MnCl2 [C2/m], +1.2% biaxial strain in the (001) plane | rev-vdW-DF2 | magnetization M 0.00 μ_B/atom
CuCo7 [C2/m], under uniaxial strain of +1% in the [001] direction | PBEsol | magnetization M 1.42 μ_B/atom
NiPtFe2 [P2/m], -0.75% (001) biaxial strain | PBE | magnetization M 1.59 μ_B/atom
RuZrPbSnO6 [Imm2] | PBEsol | magnetization M 0.20 μ_B/atom
corundum vanadium sesquioxide, -2% (10-10) biaxial strain | PBEsol | magnetization M 0.43 μ_B/atom
Mn2Na2PAs [P4mm], FM spin arrangement | revPBE | magnetization M 0.49 μ_B/atom
rock-salt chromium nitride | WC (remark: not the ground state) | magnetization M 0.97 μ_B/atom
V2CaBa2O8 [R-3m] | PBE+U | magnetization M 0.00 μ_B/atom
NiCo2Fe [P-6m2] | LDA | magnetization M 1.46 μ_B/atom
LaMnFeGe2 [I-4m2] | PBEsol | magnetization M 0.52 μ_B/atom
CrCuNI [R3m], pressure: 4 GPa | LDA (remark: not the ground state) | magnetization M 0.75 μ_B/atom
GaV4S8 [F-43m], under uniaxial strain of -1.2% in the [001] direction | LDA | magnetization M 0.35 μ_B/atom; vs lab value: unstrained GaV4S8 (F-43m): saturation moment per atom = 0.062 μB
V2GdLaO6 [P4/mmm], pressure: 4 GPa | HSEsol (remark: not the ground state; doubtful) | magnetization M 1.10 μ_B/atom
CrMn2S3 [C2/m] | HSE06 | magnetization M 0.17 μ_B/atom
V3LaO9 [P21/m] | r²SCAN | magnetization M 0.00 μ_B/atom
skutterudite Ru4GdP12 | PBE+U | magnetization M 0.41 μ_B/atom
vanadium diselenide (VSe2) [R3m] | LDA | magnetization M 0.12 μ_B/atom
MoNi [P-6m2], at the lattice parameters of NiFe | PBEsol | magnetization M 0.00 μ_B/atom
gadolinium oxybromide (GdOBr) [P4/nmm], -2% (001) biaxial strain | HSE06 | magnetization M 2.33 μ_B/atom
nickel (Ni) [I4/mmm] | PBEsol | magnetization M 0.59 μ_B/atom; vs lab value: Ni (Fm-3m): saturation moment per atom = 0.616 μB
NiSr2TeO6 [I4/m], under uniaxial strain of +0.5% in the [001] direction | r²SCAN (remark: not the ground state) | magnetization M 0.20 μ_B/atom
GaEu3O [Pm-3m] | PBE | magnetization M 4.23 μ_B/atom
Co6FeMn [Fm-3m] | PBE | magnetization M 1.74 μ_B/atom
Ni8PdPtFe2 [Pm], under uniaxial strain of -4.5% in the [001] direction | PBE | magnetization M 0.95 μ_B/atom
CsSrFeO3 [Cmce] | PBE+U | magnetization M 0.00 μ_B/atom
ZnGdPO [R-3m] | r²SCAN | magnetization M 1.75 μ_B/atom
CuGdScO4 [Cmcm] | HSE06 | magnetization M 1.00 μ_B/atom
VCrCl6, sheet, +0.75% biaxial strain in its plane | PBEsol | magnetization M 0.62 μ_B/atom
NiPtCoFe [Pmmm] | WC | magnetization M 1.37 μ_B/atom; vs lab value: Fe0.25Co0.25Ni0.25Pt0.25 (alloy, Fm-3m): saturation moment per atom = 1.456 μB (50 K, isothermal magnetization curve)
Nb2CrN3 [Immm] | r2SCAN+rVV10 | magnetization M 0.47 μ_B/atom
double perovskite OsLiBa2O6, -0.75% (111) biaxial strain | PBEsol (remark: doubtful: the smearing may have much effect on the result) | magnetization M 0.00 μ_B/atom
TaCrS4 [Cmmm], under uniaxial strain of +1.5% in the [010] direction | PBEsol | magnetization M 0.44 μ_B/atom